Simulation summary

Ga4TeSeS2 (space group P3m1)
functional: PBE+D3(BJ)
remark: without LO-TO splitting
top zone-centre optical mode: 325 1/cm

InMg5 (space group P-62m, no. 189), (0001) biaxial strain, ε = +2.4%
functional: PET-MAD-S 1.6 (machine-learned potential)
strain energy per atom: 5.299 meV/atom
mean in-plane stress (negative in compression): 1.584 GPa

Ni5Lu (space group P6/mmm, no. 191), shear strain of +3.38% between the [0001] and [11-20] directions
functional: SevenNet-l3i5 (machine-learned potential)
strain energy per atom: 3.032 meV/atom
shearing stress: 2.178 GPa

Mo6TaTi (space group P4/mmm, no. 123)
functional: revPBE
theoretical energy band gap: 0.00 eV

MoTiC2 (space group R-3m, no. 166), uniaxial [0001] strain of -1.2%
functional: DFT (r2SCAN)
D(E) averaged from about 0.2 eV below to about 0.2 eV above EF: 0.319 states/eV per atom
mean Fermi speed: 5.518 10⁵ m/s
strain energy per atom: 2.298 meV/atom
axial stress under uniaxial loading (tensile positive): -5.854 GPa

HfZrTi2O8 (space group I-4), +1.5% biaxial strain in the (001) plane
functional: DFT (PBE)
strain energy per atom: 6.267 meV/atom
mean in-plane stress (negative in compression): 6.298 GPa

MnFeIr3Ni3 (space group P-4m2)
functional: DFT (PBEsol)
formation enthalpy: -0.08 eV/atom

phosphorus (space group Cmce, no. 64), (010) biaxial strain, ε = +0.5%
functional: PBE+D3(BJ)
D(E) averaged from about 0.2 eV below to about 0.2 eV above EF: 0.041 states/eV per atom
strain energy per atom: 0.393 meV/atom
mean in-plane stress (negative in compression): 0.818 GPa

Hf2Si3C5 (space group P3m1), +2% biaxial strain in the (11-20) plane
functional: HSE06@PBE
theoretical minimum direct energy gap: 1.968 eV

gallium(II) telluride, 2D sheet, +1.5% in-plane biaxial strain
functional: PET-OMat-S (machine-learned potential)
strain energy per atom: 3.491 meV/atom
mean in-plane 2D stress (positive = tensile): 0.968 N/m

Sr2RuSnO6 (space group I4/m), -1.6% uniaxial strain along [001]
functional: DFT (PBE)
D(E) averaged from about 0.2 eV below to about 0.2 eV above EF: 0.352 states/eV per atom
spin polarisation near the Fermi level: -99.74 %
largest local spin magnetic moment μ_spin: 1.413 Bohr magnetons
strain energy per atom: 2.105 meV/atom
axial stress under uniaxial loading (tensile positive): -3.694 GPa

SnHfGe2O8 (space group Cm, no. 8)
functional: PBEsol0
theoretical energy band gap: 4.49 eV

sodium nitrite (space group Imm2, no. 44), uniaxial [010] strain of +1%
functional: DFT (PBE)
theoretical energy band gap: 2.45 eV
expt.: unstrained NaNO2 (Imm2): optical gap = 3.14 eV (293.15 K, optical absorption edge)

Sn5S7Se3 (space group P3m1, no. 156), P3m1 site ordering, fraction of unlike pairs = 30%
functional: r²SCAN+D3(BJ)
formation enthalpy: -0.54 eV/atom

NiIrRu2 (space group Pmm2, no. 25), uniaxial [100] strain of +1%
functional: DFT (PBEsol)
atomic volume: 13.0 Å³ per atom

SrAl2HfO6 (space group P4/mmm)
functional: DFT (PBEsol)
formation enthalpy: -3.00 eV/atom

hcp yttrium
functional: DFT (PBEsol)
atomic volume: 31.3 Å³ per atom
expt.: volume = 33.18 Å³/atom (diffraction)

vacancy-ordered double perovskite rubidium hexachloroplatinate(IV)
functional: DFT (PBEsol)
remark: without LO-TO splitting
top zone-centre optical mode: 339 1/cm

3R-MoS2 (space group R3m), +0.5% biaxial strain in the (0001) plane
functional: PBE+D3(BJ)
length of lattice vector a: 3.168 angstrom
unit cell dimension c: 17.91 angstrom
calculated density: 5.123 g/cm3
mean NN distance: 2.402 angstrom
smallest first-neighbour distance of sulfur: 2.402 angstrom
longest S bond length in the first coordination shell: 2.403 angstrom
expt.: unstrained MoS2 (3R, R3m): density = 5.0098 g/cm³ (single crystal); unstrained MoS2 (rhombohedral, R3m): a = 3.16, c = 18.45 Å

BiSbSTe2 (space group Cm, no. 8), (100) biaxial strain, ε = -0.8%
functional: PBE+D3(BJ)
atomic volume: 29.4 Å³ per atom

Ca3ZnO4 (space group P-6m2)
functional: rigid-ion Morse (force field)
remark: without LO-TO splitting
top zone-centre optical mode: 678 1/cm

AlYLa2O6 (space group P3m1, no. 156)
functional: DFT (PBE)
electron effective mass: 0.60 m_e

SnRbCsF6 (space group P-3m1, no. 164), P-3m1 site ordering, fraction of unlike pairs = 100%
functional: DFT (PBEsol)
formation enthalpy: -2.77 eV/atom

AlAgCo (space group F-43m, no. 216)
functional: DFT (PBEsol)
remark: not the ground state
formation enthalpy: 0.51 eV/atom